With DFT-r2SCAN, we obtain for LiPtAs (lithium platinum arsenide) (space group F-43m) a density of 9.25 g/cm³ and a states at Fermi level of 0.48 per eV per atom. Calculations on ZnBN (space group P-6m2) with r2SCAN+rVV10 yield a density of 4.22 g/cm³, an energy above competing phases of 110 meV/atom, a cohesive energy of 5.09 eV/atom and a states at Fermi level of 0.11 per eV per atom. With DFT-r2SCAN, we obtain for GeNbS4 (space group P-3m1) (element: Cu) a theoretical band gap once filled with Cu of 0.00 eV. With r2SCAN+rVV10, we obtain for RbHg2SbBr2 (space group Amm2) a theoretical least direct gap of 0.65 eV. Calculations on Ca2ThP2Br2 (space group R-3m) with r2SCAN+rVV10 (remark: or more) yield a hole mass in the heaviest direction of 50 mₑ. With DFT-r2SCAN, we obtain for ZrCuGa2 (space group P4/mmm) a resistivity at 300 K of a square wire 8 nm wide in r2SCAN of 27.6 μΩ cm. Calculations on the K-Sr-Cu compound KSrCu (space group P-3m1) with phonons alone in r2SCAN, at 300 K yield a mean free path of electrons at 300 K in r2SCAN of 30.6 nm. Calculations on LiSbP2Se6 (space group P21/c) with G0W0@r2SCAN (with r2SCAN's spin-orbit coupling added) yield a theoretical least direct gap by G0W0 with spin-orbit coupling of 2.42 eV and a theoretical excess of the least direct gap over the band gap by G0W0 with spin-orbit coupling of 0.03 eV. Calculations on SbTeI (space group C2/m) with r2SCAN+rVV10 with independent particles and HSE06's gap yield an electronic permittivity by independent particles of 11.73, a spread of the onset of absorption between polarisations of 0.20 eV and an absorption coefficient at 589 nm of 11.76 per μm. Calculations on SrYCuAs2 (strontium yttrium copper arsenide) (space group R3m) with DFT-r2SCAN yield a density of 5.53 g/cm³, an energy above competing phases of 27 meV/atom, a cohesive energy of 4.38 eV/atom and a states at Fermi level of 0.10 per eV per atom. With r2SCAN+rVV10, we obtain for CuTh2Te6 (copper thorium telluride) (space group P21/m) a volume of 31.1 Å³ per atom. Measurements on TiO2 (P42/mnm) find a volume of 10.41 Å³/atom (diffraction). With DFT-r2SCAN, we obtain for titanium dioxide (TiO2) (space group Pnma) a volume of 16.4 Å³ per atom. Calculations on AgHgGaTe3 (silver mercury gallium telluride) (space group C2221) with HSE06+D3 yield a theoretical band gap of 0.91 eV. In experiments on Ag2ZnSiO4 (Pc), the volume is 12.98 Å³/atom (diffraction). With DFT-r2SCAN, we obtain for Ag2ZnSiO4 (space group Pc) a volume of 13.0 Å³ per atom. In the lab, AgBiI4 (rudorffite, hexagonal setting, R-3m) shows a band gap of 1.72 eV (powder, UV-vis diffuse reflectance). With DFT-HSE06, we obtain for silver bismuth tetraiodide (AgBiI4) (space group P2/m) a theoretical band gap of 1.88 eV. Calculations on Ho2SbTe (space group P-6m2) with r2SCAN+rVV10 yield a volume of 29.4 Å³ per atom.